Relaxed structures from a DFT study of vanadium (V, which isn't a vacancy) on As's site in As2Se3 (P21/c)

They can include metastable forms and reference structures, such as a clean host or a free molecule. Learned potentials proposed many of the starting structures, and made any amorphous part.

A periodic cell (As47Se72V, charge +1, atomic moments summing to 1 μB), relaxed in r2SCAN+rVV10:
120
Lattice="0.1042 9.9959 12.0943 -0.1042 9.9959 -12.0943 -12.9675 9.9959 -0.0064" pbc="T T T"
Se -2.507 12.056 -10.641
Se -6.435 15.918 -10.26
As -11.35 18.026 -9.235
As -3.958 13.056 -8.956
Se -4.561 10.91 -8.007
Se -0.205 10.905 -7.92
Se -12.762 17.002 -7.522
Se -8.429 17 -7.521
Se -6.662 13.815 -7.24
Se -2.43 13.771 -7.205
As -1.87 11.627 -6.295
As -6.03 11.726 -6.26
As -10.354 21.752 -6.183
As -2.69 8.199 -5.938
As -11.374 18.23 -5.913
As -7.035 18.228 -5.918
Se -2.079 6.161 -4.858
Se -10.711 16.182 -4.868
Se -6.375 16.186 -4.86
Se -2.036 16.181 -4.845
Se -8.882 12.956 -4.567
Se -4.562 12.957 -4.644
Se -8.97 22.964 -4.56
Se -0.553 12.699 -4.523
Se -4.251 9.084 -4.259
Se -12.896 19.059 -4.192
Se -8.548 19.077 -4.198
Se -4.212 19.089 -4.209
As -0.488 6.939 -3.197
As -4.826 6.985 -3.205
As -9.144 16.966 -3.198
As -4.809 16.987 -3.194
As -0.474 17.021 -3.184
As -5.918 11.928 -2.92
As -10.314 11.963 -2.847
As -10.386 21.991 -2.834
As -6.025 21.962 -2.848
V -1.951 12.328 -2.65
Se -2.276 4.099 -1.871
Se -10.879 14.086 -1.852
Se -6.439 13.991 -1.839
Se -10.972 24.108 -1.834
Se -3.898 11.155 -1.579
Se -2.379 14.367 -1.609
Se -6.222 8.019 -1.482
Se -1.902 7.951 -1.481
Se -10.555 17.983 -1.482
Se -6.224 17.983 -1.472
Se -1.876 18.058 -1.47
Se -0.108 1.213 -1.167
Se -8.737 11.162 -1.189
Se -0.351 11.334 -1.236
Se -8.817 21.201 -1.176
Se -4.451 21.198 -1.179
As -3.8 3.273 -0.16
As -8.057 13.2 -0.154
As -3.743 13.07 -0.053
As -12.424 13.269 -0.144
As -12.448 23.278 -0.094
As -8.136 23.259 -0.144
As -4.827 6.781 0.113
As -0.499 6.759 0.132
As -9.161 16.756 0.12
As -4.817 16.772 0.13
As -0.486 16.812 0.13
As -9.152 26.757 0.126
Se -12.821 18.826 1.137
Se -8.505 8.809 1.187
Se -4.183 8.837 1.157
Se -8.498 18.804 1.166
Se -4.173 18.817 1.182
Se -12.807 28.841 1.197
Se -6.738 22.02 1.45
Se -11.049 12.049 1.483
Se -6.707 11.973 1.481
Se -11.045 22.024 1.463
Se -2.327 11.968 1.552
Se -10.678 15.929 1.845
Se -6.332 15.904 1.838
Se -1.997 15.931 1.84
Se -10.676 25.911 1.838
Se -2.024 5.939 1.855
As -2.605 8.062 2.837
As -6.941 18.012 2.842
As -2.596 18.033 2.846
As -11.262 18.054 2.829
As -6.927 8.026 2.85
As -12.466 13.044 3.205
As -8.115 13.013 3.201
As -3.803 13.012 3.239
As -12.425 23.034 3.214
As -8.136 23.035 3.178
Se -8.725 10.902 4.207
Se -4.39 10.89 4.219
Se -0.053 10.916 4.206
Se -8.687 20.909 4.187
Se -3.995 7.018 4.563
Se -12.661 17.025 4.553
Se -8.348 16.992 4.56
Se -3.997 16.993 4.558
Se -10.882 13.809 4.867
Se -6.54 13.793 4.863
Se -2.236 13.802 4.887
Se -10.844 23.799 4.877
As -5.907 11.741 5.932
As -1.567 11.747 5.931
As -10.195 21.743 5.92
As -2.593 8.224 6.174
As -11.252 18.235 6.156
As -6.948 18.221 6.154
Se -10.619 16.185 7.224
Se -6.284 16.182 7.219
Se -4.512 12.974 7.523
Se -0.169 12.979 7.522
Se -12.754 19.113 7.873
Se -8.449 19.079 7.876
As -9.044 16.973 8.89
As -1.576 11.969 9.25
Se -6.522 14.089 10.225
Se -10.435 18.002 10.617

A periodic cell (As23Se36V, charge +2), relaxed in r2SCAN+rVV10 with forces of up to 0.11 eV/Å left:
60
Lattice="0 9.9959 0 0.1042 0 12.0943 12.9675 0 0.0064" pbc="T T T"
As 3.74 6.784 0.128
As 8.1 6.785 0.13
As 12.466 6.854 0.139
Se 4.4 8.808 1.209
Se 8.742 8.836 1.17
Se 0.08 8.906 1.194
Se 1.91 2.043 1.531
Se 6.295 1.981 1.48
Se 10.642 2.025 1.542
Se 6.575 5.923 1.831
Se 2.182 5.961 1.83
Se 10.935 5.967 1.839
As 10.319 8.061 2.849
As 5.971 8.015 2.868
As 1.649 8.07 2.867
As 4.873 3.036 3.191
As 9.096 3.101 3.164
As 0.508 3.05 3.296
Se 8.535 0.927 4.099
Se 4.31 0.918 4.233
Se 12.834 0.914 4.251
Se 0.247 7.019 4.569
Se 4.569 6.984 4.576
Se 8.942 6.997 4.572
Se 6.455 3.834 4.846
Se 2.141 3.809 4.903
Se 10.6 3.806 4.921
As 11.078 1.615 5.778
As 7.053 1.738 5.847
As 2.796 1.758 5.952
As 1.662 8.22 6.179
As 5.979 8.2 6.169
As 10.368 8.164 6.181
Se 2.308 6.179 7.249
Se 11.02 6.148 7.281
Se 6.652 6.174 7.255
Se 8.534 2.953 7.464
Se 12.432 2.672 7.613
Se 4.214 2.955 7.578
Se 8.798 9.073 7.847
Se 0.158 9.107 7.89
Se 4.481 9.074 7.883
As 3.868 6.979 8.911
As 8.201 6.99 8.917
As 12.586 7.006 8.928
As 7.182 1.898 9.181
As 2.786 1.96 9.286
V 11.159 2.288 9.501
Se 6.671 3.973 10.245
Se 2.164 4.066 10.319
Se 10.86 4.329 10.45
Se 9.225 1.122 10.511
Se 2.47 8.03 10.615
Se 6.802 8.011 10.631
Se 11.148 8.019 10.621
Se 12.776 1.33 10.818
Se 4.335 1.159 10.947
As 5.057 3.216 11.938
As 9.362 3.082 11.992
As 0.675 3.292 12.065

A periodic cell (As23Se36V, charge +2), relaxed in r2SCAN+rVV10 with forces of up to 0.25 eV/Å left:
60
Lattice="0 9.9959 0 0.1042 0 12.0943 12.9675 0 0.0064" pbc="T T T"
As 12.382 6.731 0.149
As 3.663 6.781 0.134
As 8.033 6.795 0.128
As 12.932 2.867 0.316
Se 0.011 8.799 1.159
Se 4.321 8.825 1.18
Se 8.7 8.819 1.201
Se 10.645 1.972 1.384
Se 6.407 2.068 1.415
Se 1.697 1.83 1.581
Se 6.503 5.944 1.839
Se 2.153 5.929 1.854
Se 10.822 5.885 1.854
As 1.581 8.041 2.858
As 5.889 8.047 2.852
As 10.265 7.998 2.863
As 4.973 3.058 3.141
As 9.251 3.223 3.226
As 0.458 2.971 3.381
Se 4.401 0.933 4.137
Se 8.799 1.006 4.18
Se 12.752 0.829 4.285
Se 0.197 7.01 4.588
Se 4.501 7.025 4.575
Se 8.843 7.001 4.579
Se 2.181 3.757 4.844
Se 6.585 3.868 4.772
Se 10.775 3.84 4.957
As 11.057 1.601 5.849
As 2.882 1.71 5.878
As 7.118 1.791 5.856
As 5.916 8.221 6.185
As 10.265 8.2 6.175
As 1.595 8.25 6.185
Se 2.243 6.198 7.224
Se 6.561 6.18 7.243
Se 10.921 6.192 7.279
Se 12.887 2.642 7.444
Se 8.529 2.943 7.463
Se 4.237 2.98 7.493
Se 4.424 9.082 7.919
Se 8.743 9.068 7.876
Se 13.022 9.098 7.894
As 3.786 6.973 8.914
As 8.127 6.978 8.907
As 12.501 6.989 8.937
As 7.208 1.865 9.209
As 2.85 1.966 9.213
V 12.747 3.172 9.621
Se 10.815 4.293 10.133
Se 6.715 4.035 10.184
Se 1.935 4.081 10.161
Se 2.383 8.019 10.623
Se 6.732 8.002 10.625
Se 12.656 1.155 10.701
Se 11.075 7.954 10.655
Se 8.947 1.145 10.751
Se 4.338 1.313 10.969
As 9.29 3.188 11.858
As 5.158 3.353 11.92

A periodic cell (As23Se36V, atomic moments summing to 1.8 μB), relaxed in r2SCAN+rVV10 with forces of up to 0.14 eV/Å left:
60
Lattice="0 9.9959 0 0.1042 0 12.0943 12.9675 0 0.0064" pbc="T T T"
As 3.771 6.744 0.136
As 12.447 6.745 0.139
As 8.137 6.765 0.138
Se 0.117 8.823 1.141
Se 4.436 8.797 1.172
Se 8.801 8.822 1.163
Se 1.817 2.014 1.414
Se 6.232 1.988 1.463
Se 10.577 2.043 1.51
Se 2.238 5.943 1.854
Se 6.614 5.927 1.851
Se 10.938 5.927 1.878
As 6.012 8.037 2.847
As 1.659 8.068 2.849
As 10.361 8.056 2.853
As 0.487 3.026 3.179
As 4.825 3.001 3.216
As 9.111 3.034 3.191
Se 8.484 0.889 4.136
Se 4.261 0.887 4.243
Se 12.914 0.901 4.19
Se 0.265 7.018 4.564
Se 4.627 7.016 4.581
Se 8.959 7.025 4.573
Se 2.131 3.809 4.799
Se 10.63 3.729 4.925
Se 6.388 3.809 4.888
As 11.323 1.647 5.9
As 7.07 1.738 5.899
As 2.692 1.777 5.91
As 1.667 8.217 6.185
As 6.025 8.229 6.188
As 10.396 8.204 6.172
Se 10.989 6.144 7.233
Se 2.342 6.157 7.214
Se 6.752 6.199 7.235
Se 8.541 2.973 7.53
Se 12.569 2.873 7.55
Se 4.086 2.95 7.561
Se 0.168 9.047 7.917
Se 4.511 9.053 7.906
Se 8.88 9.123 7.875
As 3.902 6.933 8.89
As 12.545 6.923 8.92
As 8.301 7.008 8.916
As 7.113 1.977 9.236
As 2.657 1.946 9.257
V 11.022 2.024 9.282
Se 2.018 4.037 10.263
Se 6.511 4.054 10.268
Se 10.789 4.226 10.33
Se 2.496 7.96 10.603
Se 6.852 7.989 10.621
Se 11.146 7.961 10.625
Se 8.947 1.256 10.728
Se 12.637 1.179 10.822
Se 4.26 1.18 10.907
As 0.447 3.201 11.918
As 4.94 3.216 11.963
As 9.327 3.321 11.994

A periodic cell (As47Se72V, atomic moments summing to 1.8 μB), relaxed in r2SCAN+rVV10:
120
Lattice="0.1042 9.9959 12.0943 -0.1042 9.9959 -12.0943 -12.9675 9.9959 -0.0064" pbc="T T T"
Se -2.526 12.014 -10.646
Se -6.437 15.912 -10.258
As -11.362 18.016 -9.266
As -3.952 13.015 -8.931
Se -4.572 10.88 -7.976
Se -0.16 10.872 -7.919
Se -12.767 17.001 -7.536
Se -8.434 17.005 -7.529
Se -2.393 13.725 -7.223
Se -6.658 13.792 -7.226
As -5.992 11.723 -6.212
As -1.739 11.653 -6.198
As -10.387 21.759 -6.192
As -2.688 8.216 -5.949
As -11.383 18.233 -5.931
As -7.04 18.234 -5.928
Se -2.082 6.171 -4.87
Se -10.72 16.184 -4.883
Se -6.382 16.192 -4.866
Se -2.08 16.187 -4.879
Se -4.509 12.944 -4.597
Se -8.932 12.966 -4.584
Se -9.016 22.964 -4.558
Se -0.532 12.905 -4.542
Se -4.197 9.118 -4.232
Se -12.891 19.07 -4.195
Se -8.552 19.076 -4.205
Se -4.228 19.093 -4.209
As -0.491 6.941 -3.208
As -4.802 7.004 -3.209
As -9.145 16.958 -3.213
As -4.799 16.975 -3.203
As -0.512 16.97 -3.205
As -10.34 11.959 -2.859
As -5.943 11.98 -2.867
As -6.064 21.966 -2.852
V -2.015 12.041 -2.78
As -10.435 21.957 -2.846
Se -2.305 4.083 -1.862
Se -10.922 14.077 -1.863
Se -6.546 14.064 -1.847
Se -11.062 24.051 -1.842
Se -2.291 14.252 -1.733
Se -1.913 7.929 -1.483
Se -6.217 8.004 -1.485
Se -10.557 17.966 -1.488
Se -6.224 17.971 -1.481
Se -1.897 18.02 -1.487
Se -4.102 11.281 -1.376
Se -0.363 11.19 -1.274
Se -0.127 1.198 -1.183
Se -8.741 11.18 -1.21
Se -8.833 21.191 -1.192
Se -4.48 21.188 -1.193
As -12.594 23.188 -0.152
As -3.821 3.245 -0.145
As -12.443 13.245 -0.141
As -8.109 13.22 -0.141
As -3.739 13.337 -0.081
As -8.175 23.242 -0.142
As -0.505 6.736 0.132
As -4.826 6.762 0.111
As -9.159 16.742 0.114
As -4.825 16.751 0.12
As -0.52 16.751 0.099
As -9.162 26.734 0.113
Se -12.829 18.805 1.142
Se -8.514 8.794 1.168
Se -4.179 8.819 1.152
Se -8.511 18.796 1.162
Se -4.18 18.803 1.169
Se -12.832 28.79 1.16
Se -11.106 22.005 1.434
Se -6.766 22.01 1.448
Se -11.047 12.018 1.452
Se -6.74 11.983 1.469
Se -2.394 12.03 1.512
Se -10.668 15.909 1.842
Se -6.333 15.902 1.843
Se -2.021 15.906 1.836
Se -10.677 25.892 1.829
Se -2.022 5.912 1.858
As -6.931 8.028 2.835
As -2.609 8.04 2.832
As -11.266 18.034 2.826
As -6.933 18.02 2.827
As -2.594 18.027 2.829
As -12.468 13.004 3.192
As -8.14 13.003 3.198
As -3.831 13.024 3.22
As -12.475 23.008 3.185
As -8.15 23.01 3.199
Se -8.753 10.89 4.197
Se -4.425 10.901 4.204
Se -0.096 10.898 4.203
Se -8.707 20.887 4.203
Se -4.012 7.025 4.559
Se -12.668 17.014 4.553
Se -8.333 17.014 4.563
Se -4.003 17.009 4.557
Se -10.889 13.811 4.839
Se -6.584 13.799 4.874
Se -2.262 13.797 4.887
Se -10.887 23.784 4.85
As -5.939 11.742 5.923
As -1.6 11.742 5.926
As -10.233 21.739 5.909
As -2.615 8.248 6.163
As -11.266 18.232 6.155
As -6.943 18.249 6.157
Se -10.623 16.179 7.214
Se -6.266 16.208 7.216
Se -4.544 12.975 7.519
Se -0.197 12.965 7.521
Se -12.768 19.079 7.88
Se -8.451 19.079 7.884
As -9.043 16.959 8.877
As -1.606 11.958 9.246
Se -6.552 14.088 10.233
Se -10.447 17.97 10.604

A periodic cell (As23Se36V, atomic moments summing to 1.8 μB), relaxed in r2SCAN+rVV10 with forces of up to 0.16 eV/Å left:
60
Lattice="0 9.9959 0 0.1042 0 12.0943 12.9675 0 0.0064" pbc="T T T"
As 3.765 6.744 0.154
As 12.44 6.745 0.163
As 8.125 6.782 0.153
Se 0.125 8.826 1.15
Se 4.42 8.801 1.189
Se 8.789 8.836 1.181
Se 1.808 2.014 1.431
Se 6.228 2.003 1.485
Se 10.572 2.051 1.531
Se 2.242 5.911 1.865
Se 6.603 5.922 1.858
Se 10.918 5.915 1.887
As 1.657 8.038 2.852
As 5.999 8.03 2.854
As 10.357 8.052 2.856
As 0.485 3.007 3.204
As 9.108 3.044 3.216
As 4.841 3.004 3.254
Se 8.496 0.898 4.168
Se 12.892 0.876 4.192
Se 4.276 0.887 4.268
Se 0.264 6.992 4.569
Se 4.627 7.001 4.595
Se 8.958 7.027 4.582
Se 2.121 3.802 4.826
Se 10.64 3.73 4.94
Se 6.399 3.806 4.938
As 11.324 1.643 5.908
As 7.092 1.732 5.941
As 2.677 1.757 5.919
As 1.661 8.195 6.19
As 6.017 8.23 6.195
As 10.407 8.197 6.175
Se 2.337 6.144 7.234
Se 10.985 6.141 7.253
Se 6.768 6.22 7.26
Se 12.571 2.828 7.576
Se 4.061 2.929 7.576
Se 8.559 2.98 7.597
Se 0.168 9.032 7.926
Se 4.492 9.033 7.913
Se 8.898 9.142 7.877
As 3.893 6.917 8.913
As 12.549 6.912 8.938
As 8.311 7.036 8.941
As 2.638 1.924 9.282
As 7.077 1.987 9.272
V 10.929 2.016 9.258
Se 2.002 4.029 10.255
Se 6.491 4.078 10.286
Se 10.764 4.23 10.352
Se 2.487 7.954 10.618
Se 6.845 8.015 10.634
Se 11.151 7.96 10.639
Se 12.573 1.168 10.829
Se 8.888 1.284 10.793
Se 4.261 1.175 10.926
As 0.426 3.158 11.902
As 4.928 3.216 11.978
As 9.315 3.35 12.031

A periodic cell (As47Se72V, charge +1, atomic moments summing to 1 μB), relaxed in r2SCAN+rVV10:
120
Lattice="0.1042 9.9959 12.0943 -0.1042 9.9959 -12.0943 -12.9675 9.9959 -0.0064" pbc="T T T"
Se -2.49 12.049 -10.648
Se -6.427 15.906 -10.26
As -11.347 18.028 -9.244
As -3.947 13.04 -8.957
Se -4.549 10.895 -8.01
Se -0.18 10.909 -7.911
Se -12.76 17.012 -7.522
Se -8.43 17 -7.522
Se -6.653 13.8 -7.251
Se -2.415 13.767 -7.214
As -1.844 11.634 -6.284
As -6.034 11.709 -6.271
As -10.322 21.758 -6.191
As -2.692 8.203 -5.949
As -11.372 18.245 -5.919
As -7.032 18.23 -5.926
Se -2.082 6.168 -4.864
Se -10.725 16.194 -4.868
Se -6.384 16.185 -4.865
Se -2.047 16.181 -4.85
Se -4.55 12.924 -4.667
Se -8.871 12.951 -4.574
Se -8.947 22.981 -4.569
Se -0.544 12.746 -4.524
Se -4.255 9.078 -4.267
Se -12.897 19.073 -4.196
Se -8.538 19.08 -4.2
Se -4.211 19.085 -4.211
As -0.49 6.95 -3.206
As -4.83 6.98 -3.217
As -9.144 16.969 -3.205
As -4.811 16.979 -3.204
As -0.474 17.013 -3.195
As -5.89 11.91 -2.922
As -6.005 21.964 -2.853
As -10.303 11.959 -2.85
As -10.363 22.001 -2.843
V -1.907 12.348 -2.634
Se -2.268 4.101 -1.875
Se -10.864 14.084 -1.857
Se -6.411 13.979 -1.848
Se -10.946 24.118 -1.837
Se -3.847 11.137 -1.615
Se -2.375 14.379 -1.602
Se -6.226 8.006 -1.487
Se -1.902 7.953 -1.48
Se -10.555 17.977 -1.482
Se -6.222 17.972 -1.475
Se -1.879 18.04 -1.476
Se -0.085 1.215 -1.176
Se -8.717 11.153 -1.206
Se -0.293 11.337 -1.245
Se -8.785 21.205 -1.193
Se -4.426 21.197 -1.188
As -3.787 3.271 -0.158
As -8.032 13.185 -0.163
As -3.717 13.042 -0.067
As -12.409 13.27 -0.145
As -12.416 23.286 -0.091
As -8.116 23.261 -0.149
As -0.5 6.749 0.123
As -4.827 6.768 0.103
As -9.16 16.742 0.111
As -4.816 16.754 0.122
As -0.482 16.803 0.123
As -9.151 26.747 0.119
Se -4.191 8.826 1.148
Se -12.829 18.816 1.138
Se -8.509 8.801 1.183
Se -8.505 18.792 1.16
Se -4.187 18.803 1.178
Se -12.813 28.835 1.19
Se -6.724 22.016 1.441
Se -6.689 11.936 1.457
Se -2.307 11.949 1.539
Se -11.025 12.053 1.473
Se -11.009 22.024 1.459
Se -10.677 15.92 1.838
Se -6.331 15.892 1.832
Se -1.992 15.925 1.837
Se -10.672 25.908 1.839
Se -2.02 5.931 1.851
As -6.924 8.018 2.841
As -2.607 8.055 2.824
As -11.259 18.046 2.822
As -6.942 18.003 2.832
As -2.599 18.029 2.835
As -12.44 13.045 3.206
As -8.073 12.997 3.182
As -3.785 12.991 3.23
As -12.408 23.023 3.214
As -8.139 23.019 3.167
Se -8.702 10.895 4.196
Se -4.376 10.871 4.215
Se -0.043 10.906 4.202
Se -8.692 20.894 4.179
Se -12.661 17.021 4.55
Se -3.993 7.017 4.559
Se -8.35 16.988 4.553
Se -3.997 16.992 4.554
Se -6.505 13.784 4.848
Se -10.849 13.816 4.858
Se -2.215 13.792 4.873
Se -10.828 23.794 4.877
As -5.886 11.734 5.93
As -1.554 11.741 5.931
As -10.188 21.734 5.922
As -11.252 18.238 6.146
As -6.95 18.218 6.145
As -2.594 8.228 6.166
Se -10.629 16.188 7.219
Se -6.3 16.177 7.217
Se -4.489 12.97 7.514
Se -0.158 12.976 7.518
Se -12.751 19.11 7.871
Se -8.448 19.078 7.871
As -9.046 16.97 8.88
As -1.565 11.97 9.25
Se -6.501 14.091 10.219
Se -10.433 17.994 10.614

A periodic cell (As23Se36V, charge +2), relaxed in HSE06:
60
Lattice="0 9.9959 0 0.1042 0 12.0943 12.9675 0 0.0064" pbc="T T T"
As 3.772 6.789 0.14
As 8.122 6.781 0.14
As 12.496 6.83 0.151
Se 4.433 8.813 1.198
Se 8.776 8.809 1.181
Se 0.109 8.882 1.177
Se 6.268 2.047 1.477
Se 1.861 2.094 1.505
Se 10.604 2.056 1.544
Se 2.226 5.994 1.834
Se 6.593 5.955 1.828
Se 10.962 5.972 1.833
As 1.676 8.09 2.849
As 10.357 8.052 2.844
As 5.992 8.033 2.857
As 4.891 3.064 3.218
As 9.089 3.107 3.187
As 0.486 3.073 3.276
Se 8.519 0.945 4.083
Se 12.846 0.947 4.228
Se 4.329 0.958 4.234
Se 4.619 7.013 4.574
Se 8.992 7.009 4.565
Se 0.305 7.051 4.562
Se 2.123 3.798 4.874
Se 6.477 3.821 4.865
Se 10.608 3.776 4.922
As 11.093 1.595 5.749
As 7.075 1.727 5.841
As 2.776 1.758 5.913
As 10.402 8.148 6.185
As 1.703 8.211 6.187
As 6.011 8.195 6.182
Se 2.348 6.176 7.237
Se 11.048 6.139 7.277
Se 6.684 6.178 7.254
Se 8.546 2.895 7.493
Se 12.352 2.603 7.629
Se 4.149 2.909 7.574
Se 8.842 9.035 7.844
Se 4.507 9.041 7.883
Se 0.189 9.056 7.886
As 3.897 6.959 8.902
As 8.236 6.971 8.907
As 12.619 6.97 8.916
As 7.156 1.878 9.182
As 2.758 1.919 9.286
V 11.053 2.28 9.488
Se 6.655 3.943 10.232
Se 2.099 4.013 10.282
Se 10.809 4.294 10.422
Se 9.147 1.128 10.548
Se 2.515 7.99 10.609
Se 6.854 7.98 10.622
Se 11.193 7.958 10.613
Se 12.649 1.349 10.81
Se 4.336 1.176 10.932
As 5.035 3.226 11.917
As 9.323 3.079 11.998
As 0.612 3.279 12.022

A periodic cell (As23Se36V, charge +1, net moment 1 μB), relaxed in HSE06:
60
Lattice="0 9.9959 0 0.1042 0 12.0943 12.9675 0 0.0064" pbc="T T T"
As 3.777 6.776 0.147
As 8.13 6.783 0.148
As 12.474 6.803 0.158
Se 4.435 8.808 1.192
Se 8.775 8.822 1.179
Se 0.126 8.854 1.173
Se 6.243 2.019 1.485
Se 10.621 2.037 1.549
Se 1.865 2.088 1.485
Se 2.24 5.983 1.847
Se 6.601 5.954 1.835
Se 10.946 5.975 1.854
As 10.354 8.068 2.844
As 5.995 8.036 2.854
As 1.672 8.081 2.855
As 4.846 3.038 3.205
As 0.516 3.075 3.244
As 9.114 3.063 3.184
Se 8.502 0.928 4.103
Se 4.292 0.936 4.228
Se 12.88 0.951 4.201
Se 0.296 7.047 4.569
Se 4.621 7.017 4.572
Se 8.989 7.024 4.563
Se 2.142 3.798 4.864
Se 6.421 3.808 4.855
Se 10.622 3.763 4.915
As 11.192 1.625 5.796
As 7.046 1.731 5.842
As 2.755 1.758 5.915
As 1.69 8.211 6.196
As 6.01 8.194 6.189
As 10.395 8.16 6.189
Se 2.343 6.173 7.237
Se 6.681 6.173 7.25
Se 11.022 6.14 7.274
Se 8.494 2.926 7.464
Se 12.505 2.633 7.584
Se 4.143 2.906 7.564
Se 8.826 9.037 7.838
Se 0.18 9.037 7.903
Se 4.505 9.036 7.89
As 3.895 6.95 8.902
As 12.595 6.948 8.923
As 8.239 6.969 8.903
As 7.181 1.881 9.184
As 2.732 1.955 9.286
V 11.103 2.318 9.449
Se 6.651 3.933 10.255
Se 2.145 4.056 10.284
Se 9.171 1.146 10.529
Se 10.687 4.358 10.463
Se 2.514 7.973 10.615
Se 6.854 7.968 10.624
Se 11.199 7.974 10.622
Se 4.307 1.174 10.923
Se 12.703 1.356 10.864
As 5.023 3.207 11.925
As 9.325 3.078 11.999
As 0.601 3.301 11.98

A periodic cell (As23Se36V, net moment 2 μB), relaxed in HSE06 with forces of up to 0.10 eV/Å left:
60
Lattice="0 9.9959 0 0.1042 0 12.0943 12.9675 0 0.0064" pbc="T T T"
As 3.749 6.767 0.172
As 8.107 6.764 0.163
As 12.416 6.775 0.166
Se 0.083 8.834 1.173
Se 4.411 8.813 1.19
Se 8.759 8.813 1.176
Se 6.254 2.01 1.47
Se 1.919 2.054 1.465
Se 10.648 2.05 1.518
Se 6.577 5.949 1.859
Se 2.211 5.967 1.866
Se 10.901 5.954 1.877
As 5.979 8.049 2.848
As 1.633 8.08 2.85
As 10.321 8.065 2.853
As 0.581 3.043 3.211
As 4.874 3.019 3.21
As 9.18 3.029 3.178
Se 8.546 0.917 4.141
Se 4.304 0.932 4.249
Se 12.982 0.932 4.2
Se 4.611 7.048 4.584
Se 8.945 7.043 4.576
Se 0.264 7.063 4.581
Se 2.207 3.837 4.812
Se 10.688 3.729 4.902
Se 6.446 3.809 4.855
As 11.391 1.674 5.881
As 2.749 1.807 5.91
As 7.097 1.753 5.87
As 1.64 8.245 6.206
As 6 8.224 6.202
As 10.35 8.206 6.186
Se 2.292 6.201 7.236
Se 6.685 6.196 7.247
Se 10.963 6.168 7.245
Se 8.548 2.939 7.485
Se 12.634 2.884 7.521
Se 4.147 2.955 7.55
Se 0.125 9.039 7.932
Se 4.487 9.031 7.909
Se 8.819 9.065 7.877
As 3.86 6.941 8.902
As 12.508 6.933 8.931
As 8.243 6.973 8.914
As 7.223 1.929 9.226
As 2.729 1.974 9.254
V 11.219 2.03 9.338
Se 6.63 3.987 10.269
Se 2.126 4.054 10.275
Se 10.907 4.215 10.385
Se 6.837 7.947 10.633
Se 2.494 7.954 10.629
Se 11.136 7.967 10.643
Se 9.105 1.252 10.665
Se 12.859 1.183 10.823
Se 4.32 1.19 10.887
As 0.578 3.186 11.93
As 5.021 3.205 11.931
As 9.419 3.277 11.978

A periodic cell (As23Se36V, charge -1, net moment 3 μB), relaxed in HSE06:
60
Lattice="0 9.9959 0 0.1042 0 12.0943 12.9675 0 0.0064" pbc="T T T"
As 12.371 6.792 0.145
As 3.714 6.735 0.17
As 8.101 6.764 0.173
Se 4.376 8.782 1.192
Se 8.715 8.826 1.185
Se 0.068 8.85 1.154
Se 1.909 2.046 1.398
Se 6.282 1.973 1.463
Se 10.673 2.061 1.496
Se 6.563 5.939 1.86
Se 2.16 5.956 1.853
Se 10.87 5.979 1.871
As 1.587 8.071 2.843
As 10.294 8.089 2.848
As 5.946 8.032 2.853
As 0.613 3.036 3.155
As 4.921 2.961 3.231
As 9.232 3.024 3.183
Se 0.049 0.94 4.153
Se 8.618 0.917 4.179
Se 4.348 0.887 4.277
Se 4.593 7.015 4.591
Se 0.217 7.057 4.574
Se 8.93 7.07 4.583
Se 2.257 3.805 4.763
Se 6.488 3.776 4.879
Se 10.748 3.761 4.877
As 7.183 1.742 5.915
As 11.507 1.742 5.91
As 2.738 1.786 5.902
As 1.607 8.225 6.198
As 5.975 8.2 6.207
As 10.331 8.233 6.197
Se 2.237 6.174 7.236
Se 10.941 6.186 7.248
Se 6.677 6.181 7.26
Se 4.125 2.92 7.545
Se 12.813 2.875 7.492
Se 8.613 2.957 7.559
Se 0.125 9.048 7.93
Se 4.447 8.993 7.907
Se 8.787 9.071 7.883
As 3.816 6.896 8.897
As 8.238 6.968 8.922
As 12.476 6.95 8.939
V 11.036 2.087 9.191
As 2.699 1.952 9.263
As 7.224 1.954 9.275
Se 2.154 4.042 10.262
Se 6.59 4.011 10.306
Se 10.794 4.309 10.387
Se 2.469 7.933 10.626
Se 6.815 7.929 10.638
Se 11.111 8.02 10.632
Se 12.793 1.19 10.833
Se 9.03 1.27 10.755
Se 4.341 1.171 10.874
As 0.51 3.163 11.87
As 4.996 3.175 11.958
As 9.396 3.323 11.996

A periodic cell (As23Se36V, charge -2, net moment 2 μB), relaxed in HSE06:
60
Lattice="0 9.9959 0 0.1042 0 12.0943 12.9675 0 0.0064" pbc="T T T"
As 3.738 6.762 0.124
As 8.145 6.798 0.1
As 12.345 6.816 0.114
Se 4.412 8.785 1.182
Se 0.077 8.856 1.182
Se 8.683 8.86 1.15
Se 6.222 1.959 1.522
Se 1.972 2.027 1.573
Se 10.748 1.731 1.667
Se 2.208 5.936 1.809
Se 6.6 5.926 1.777
Se 10.806 6.011 1.807
As 1.585 8.021 2.839
As 5.994 7.996 2.819
As 10.258 8.106 2.823
As 9.232 2.848 3.156
As 4.79 2.976 3.198
As 0.564 3 3.265
Se 8.489 0.823 4.237
Se 0.043 0.924 4.348
Se 4.212 0.918 4.286
Se 0.195 7.009 4.529
Se 4.609 6.993 4.542
Se 8.906 7.052 4.526
Se 6.39 3.773 4.816
Se 10.668 3.676 4.886
Se 2.168 3.847 4.865
As 6.984 1.735 5.88
As 11.394 1.686 6.026
As 2.707 1.835 5.99
As 10.356 8.245 6.136
As 5.98 8.18 6.168
As 1.512 8.271 6.177
Se 2.205 6.21 7.234
Se 6.67 6.165 7.225
Se 10.806 6.164 7.202
Se 8.421 2.941 7.444
Se 4.144 2.989 7.584
Se 12.608 2.956 7.604
Se 12.93 9.134 7.71
Se 4.452 9.017 7.849
Se 8.768 9.079 7.793
As 12.336 6.742 8.95
As 3.795 6.928 8.853
As 8.243 6.994 8.863
As 7.209 1.887 9.218
As 2.693 2.021 9.297
V 11.26 2.49 9.706
Se 11.194 4.831 10.266
Se 9.223 1.152 10.446
Se 6.691 3.915 10.351
Se 2.24 4.105 10.37
Se 2.461 7.951 10.603
Se 6.825 7.96 10.583
Se 11.148 8.096 10.604
Se 4.298 1.164 10.898
Se 13.024 1.238 10.915
As 9.874 2.949 11.904
As 0.663 3.198 12.028
As 5.029 3.158 11.951
